In experiments on SbSeI (Pnma), the band gap is 1.7 eV. Within HSE, orthorhombic antimony selenoiodide (SbSeI) (Pnma) is found to have a computed band gap of 2.08 eV.

Measurements on NaIn(TeO3)2 (Pbca) find a volume of 14.96 Å³/atom (298 K, diffraction). Within GGA-PBEsol, orthorhombic NaIn(TeO3)2 (Pbca) is found to have a volume of 14.8 Å³ per atom.